With HSE12, we obtain for rhombohedral beryllium mercury sulfide BeHgS₂ (space group R3m, no. 160) a theoretical band gap of 2.2 eV.
Calculations on the (112̄0) surface plane of rhombohedral intermetallic Be₆NiZn (space group R3̄m, no. 166) (d_slab = 3.7 Å) with HSE06 hybrid DFT yield a theoretical band gap of 0.0 eV.
Calculations on the (100) surface plane of monoclinic magnesium lead sulfide MgPbS₂ (space group C2/m, no. 12) (d_slab = 14.0 Å) with HSE06 hybrid DFT yield a theoretical band gap of 1.8 eV.
With r2SCAN meta-GGA, we obtain for the (112̄0) surface plane of hexagonal intermetallic Ru₂Co (space group P6̄m2, no. 187) (d_slab = 4.0 Å) a theoretical band gap of 0.0 eV.
Calculations on the (001) surface plane of orthorhombic magnesium titanium nitride MgTi₄N₅ (space group Immm, no. 71) (d_slab = 14.9 Å) with HISS yield a theoretical band gap of 0.0 eV.
With DFT (PBEsol), we obtain for Cd2HgTe3 (space group Cmc21) a theoretical band gap of 0.2 eV.
With DFT (PBEsol), we obtain for the (101̄0) surface plane of rhombohedral nickel lead fluoride NiPbF₆ (space group R3̄, no. 148) (d_slab = 6.0 Å) a theoretical band gap of 0.3 eV.
Calculations on the (100) surface plane of perovskite SrHfS₃ (d_slab = 10.6 Å) with vdW-DF3-opt1 yield a theoretical band gap of 1.6 eV.
With r2SCAN meta-GGA, we obtain for tetragonal intermetallic Fe₄Co₃ (space group I4/mmm, no. 139) a theoretical band gap of 0.0 eV.
With HSE06 hybrid DFT, we obtain for the (001) surface plane of perovskite YRuO₃ (d_slab = 10.2 Å) (remark: doubtful) a theoretical band gap of 0.6 eV. In experiments on bulk YRuO3 (Pnma), the band gap is 0.07 eV (temperature dependence of resistivity).
Calculations on the (110) surface plane of tetragonal intermetallic CrRh₄ (space group I4/m, no. 87) (d_slab = 4.2 Å) with PBEsol+DMFT yield a theoretical band gap of 0.0 eV.
Calculations on the (110) surface plane of tetragonal Be₂SeTe (space group I4̄2d, no. 122) (d_slab = 7.6 Å) with r2SCAN meta-GGA yield a theoretical band gap of 2.6 eV.
With r2SCAN meta-GGA, we obtain for monoclinic palladium gold telluride Pd₈Au₂Te (space group C2/m, no. 12) a theoretical band gap of 0.0 eV.
Calculations on the (101̄0) surface plane of hexagonal intermetallic Sr₂Ag₃In₆ (space group P6̄2m, no. 189) (d_slab = 7.3 Å) with HSE06 hybrid DFT yield a theoretical band gap of 0.0 eV.
Calculations on the (110) surface plane of tetragonal GeSiC (space group I4₁md, no. 109) (d_slab = 7.1 Å) with WC yield a theoretical band gap of 0.4 eV.
With HSE06 hybrid DFT, we obtain for Ti2Ru6B (space group Fm-3m) a theoretical band gap of 0.0 eV.
With HISS, we obtain for the (001) surface of Bi2O2S (space group Pnnm) (5.7 Å film) a theoretical band gap of 1.3 eV.
With DFT-LDA, we obtain for monoclinic CdSnAt₄ (space group P2₁/m, no. 11) a theoretical band gap of 0.9 eV.
With r2SCAN meta-GGA, we obtain for orthorhombic intermetallic Sr₂Ag₃Au₃Ga₈ (space group Immm, no. 71) a theoretical band gap of 0.0 eV.
Calculations on trigonal intermetallic Ta₄Mn₆NiAu (space group P3̄m1, no. 164) with HSEsol yield a theoretical band gap of 0.0 eV.
Calculations on a (11-20) film of barium palladium germanide Ba₂PdGe (ca. 9 Å thick, in the ordered crystal's own setting, outermost Pd sites occupied by Pt) with GAM yield a theoretical band gap of 0.0 eV.
Calculations on the (010) surface of Rh2S3 (space group Pbcn) (8.9 Å film) with HSE06 hybrid DFT yield a theoretical band gap of 0.6 eV. Experimentally, bulk Rh2S3 (orthorhombic, Pbcn) has a band gap of 0.8 eV (thermal gap).
With HISS, we obtain for the (010) surface plane of monoclinic KAsF₆ (space group C2/m, no. 12) (d_slab = 11.5 Å) a theoretical band gap of 9.6 eV.
With r2SCAN meta-GGA, we obtain for a (100) film of lanthanum iridium germanide La₂IrGe (ca. 11 Å thick, in the ordered crystal's own setting, outermost La sites occupied by Y) a theoretical band gap of 0.0 eV.